First-principles data

HISS predicts that a Se_{Be} center in orthorhombic beryllium silicon nitride in Pna2_1, no. 33 (1 of 8 replaced) has a calculated largest Eg near the Fermi energy of 3.460 eV and a calculated HOMO-LUMO energy gap ΔEHL of 3.460 eV.
r2SCAN gives an Y_{Sn} center in 2H-tin disulfide in P-3m1, no. 164 (1 of 9 replaced) a calculated largest Eg near the Fermi energy of 1.533 eV and a calculated HOMO-LUMO energy gap ΔEHL of 0.000 eV. As measured, SnS2 (P-3m1) has a band gap of 2.28 eV (single crystal, p-type, halogen-free vapor transport, 5% excess sulfur).
r2SCAN0 predicts that FrBrCl3 in P1 has a calculated largest Eg near the Fermi energy of 4.620 eV and a calculated HOMO-LUMO energy gap ΔEHL of 4.620 eV.
B3LYP predicts that a Ge_{W} center in tetragonal barium tungstate (25% Ge substitution) has a calculated largest Eg near the Fermi energy of 4.114 eV, a calculated HOMO-LUMO energy gap ΔEHL of 2.048 eV, a total magnetic moment per cell of 2 μ_B and a maximum atom-resolved spin moment of 0.592 μ_B.
r2SCAN+D3(BJ)-ATM gives In substituting for Zn in Au2ZnAt4 in P-42m (1 in 4) a calculated largest Eg near the Fermi energy of 0.485 eV and a calculated HOMO-LUMO energy gap ΔEHL of 0.000 eV.
HSE06+D3(BJ) predicts that TaOCl2Br in C2/m, no. 12 has a calculated largest Eg near the Fermi energy of 3.824 eV and a calculated HOMO-LUMO energy gap ΔEHL of 3.824 eV.
r2SCAN+rVV10 gives a neutral Cu_{i} center in antiperovskite Na3TeH (40-atom simulation cell) a calculated largest Eg near the Fermi energy of 2.533 eV and a calculated HOMO-LUMO energy gap ΔEHL of 0.000 eV.
sX-LDA gives Mg2Al2Se5 in P-3m1, no. 164 a calculated largest Eg near the Fermi energy of 1.786 eV and a calculated HOMO-LUMO energy gap ΔEHL of 1.786 eV.
HSEsol gives a neutral O vacancy (next to 1 Mg, 2 Sn and 1 Zn) in MgZn3Sn2O8 in C2/m (28-atom cell) a calculated largest Eg near the Fermi energy of 1.893 eV and a calculated HOMO-LUMO energy gap ΔEHL of 1.893 eV.
LDA gives a Ga_{Zn} center in Cd3ZnS3Se in Cm, no. 8 (1 of 4 replaced) a calculated largest Eg near the Fermi energy of 0.416 eV and a calculated HOMO-LUMO energy gap ΔEHL of 0.000 eV.
HSE06 gives a neutral Se interstitial in K2SnZrSe4 in P2/m (32-atom cell) a calculated largest Eg near the Fermi energy of 0.518 eV, a calculated HOMO-LUMO energy gap ΔEHL of 0.518 eV, a total magnetic moment per cell of 0.000 μ_B and a maximum atom-resolved spin moment of 0.000 μ_B.
PBEsol predicts that an In_{Pb} center (site 1 of 2) in NaScPb2O6 in R3, no. 146 (1 of 6 replaced) has a calculated largest Eg near the Fermi energy of 0.907 eV and a calculated HOMO-LUMO energy gap ΔEHL of 0.000 eV.
PBEsol predicts that Hg substituting for In in In2Si2O7 in Fd-3m (1 in 8) has a calculated largest Eg near the Fermi energy of 1.716 eV and a calculated HOMO-LUMO energy gap ΔEHL of 0.000 eV.
HSEsol gives Li2TaO3 in C2/m, no. 12 a calculated largest Eg near the Fermi energy of 2.781 eV and a calculated HOMO-LUMO energy gap ΔEHL of 1.389 eV.
HSE06 gives a Co_{Bi} center in Bi2Se3O10 in C2/c, no. 15 (1 of 4 replaced) a calculated largest Eg near the Fermi energy of 2.592 eV, a calculated HOMO-LUMO energy gap ΔEHL of 2.592 eV, a total magnetic moment per cell of 4 μ_B and a maximum atom-resolved spin moment of 3.111 μ_B.
HSE12s gives Ru substituting for Fe in AgFeF4 in Cmcm (1 in 6) (remark: not the ground state; doubtful) a calculated largest Eg near the Fermi energy of 2.872 eV.
HSE06 gives a neutral H_{i} center in KSrRhH6 in F-43m, no. 216 (36-atom simulation cell) a calculated largest Eg near the Fermi energy of 1.900 eV, a calculated HOMO-LUMO energy gap ΔEHL of 0.919 eV, a total magnetic moment per cell of 1 μ_B and a maximum atom-resolved spin moment of 0.383 μ_B.
HSE06 predicts that Bi substituting for Sb (site 2 of 2) in Ga3PAsSb in Cm (25% Bi) has a calculated largest Eg near the Fermi energy of 0.284 eV and a calculated HOMO-LUMO energy gap ΔEHL of 0.284 eV.
DD-r2SCANH gives Ge substituting for S in GaS in R-3m (1 in 14) (remark: doubtful) a calculated largest Eg near the Fermi energy of 1.389 eV. Experiment gives GaS (3-layer polytype, R-3m) a band gap of 2.55 eV (film, room-temperature photoluminescence).
DD-RSH-CAM gives a neutral V_{Rb} center (site 3 of 3) in Rb3BiF6 in R3, no. 146 (30-atom simulation cell) (remark: doubtful) a calculated largest Eg near the Fermi energy of 4.727 eV.
DD-r2SCANH gives Na2AgPO4 in I-42m, no. 121 a calculated largest Eg near the Fermi energy of 5.189 eV and a calculated HOMO-LUMO energy gap ΔEHL of 5.189 eV.
WC gives a Ca_{Ta} center in M'-yttrium tantalate (1 of 4 replaced) a calculated largest Eg near the Fermi energy of 3.487 eV and a calculated HOMO-LUMO energy gap ΔEHL of 0.018 eV. Experimentally, YTaO4 (P2/c) has an optical gap of 5.1 eV (at an unstated temperature, from absorption and luminescence, on a powder).
HSE06 predicts that a neutral V_{Br} center in Cd3AsCl2Br in Pm, no. 6 (28-atom simulation cell) has a calculated largest Eg near the Fermi energy of 1.449 eV and a calculated HOMO-LUMO energy gap ΔEHL of 0.000 eV.
DD-RSH-CAM gives Se substituting for Cl (1-fold site) in PtTeCl2 in P21/m (1 in 16) a calculated largest Eg near the Fermi energy of 0.962 eV, a calculated HOMO-LUMO energy gap ΔEHL of 0.575 eV, a total magnetic moment per cell of 1 μ_B and a maximum atom-resolved spin moment of 0.445 μ_B.
LDA predicts that an In_{Ca} center in rock salt calcium oxide (1 of 27 replaced) has a calculated largest Eg near the Fermi energy of 2.494 eV and a calculated HOMO-LUMO energy gap ΔEHL of 0.032 eV. Experimentally, undoped CaO (Fm-3m) has a band gap of 6.9 eV (direct, from optical data).
PBEsol0 predicts that a neutral H_{i} center in BaLa2RuO6 in R-3, no. 148 (40-atom simulation cell) has a calculated largest Eg near the Fermi energy of 2.252 eV, a calculated HOMO-LUMO energy gap ΔEHL of 2.252 eV, a total magnetic moment per cell of 7 μ_B and a maximum atom-resolved spin moment of 1.377 μ_B.
r2SCAN+rVV10 gives a Rb_{Cs} center in CsHO in Pnma, no. 62 (1 of 16 replaced) a calculated largest Eg near the Fermi energy of 4.405 eV and a calculated HOMO-LUMO energy gap ΔEHL of 4.405 eV.
DD-RSH-CAM gives an Ir_{Ca} center in cubic calcium metasilicate perovskite (1 of 7 replaced) (remark: doubtful) a calculated largest Eg near the Fermi energy of 5.017 eV.
HSE06 gives a Te_{Sb} center (site 3 of 3) in In4AlSb5 in I-4m2, no. 119 (20% Te substitution) a calculated largest Eg near the Fermi energy of 0.246 eV and a calculated HOMO-LUMO energy gap ΔEHL of 0.000 eV.
DD-r2SCANH predicts that CsYbI3 in Pnma, no. 62 (remark: 4f levels left out) has a calculated largest Eg near the Fermi energy of 6.094 eV and a calculated HOMO-LUMO energy gap ΔEHL of 6.094 eV.
HSE06 predicts that a neutral V_{N} center in Y4N2S2Se in C2/m, no. 12 (27-atom simulation cell) has a calculated largest Eg near the Fermi energy of 1.699 eV and a calculated HOMO-LUMO energy gap ΔEHL of 0.000 eV.
HISS+SOC gives Tl2Sn2S3 in C2/c a calculated largest Eg near the Fermi energy of 1.311 eV and a calculated HOMO-LUMO energy gap ΔEHL of 1.311 eV.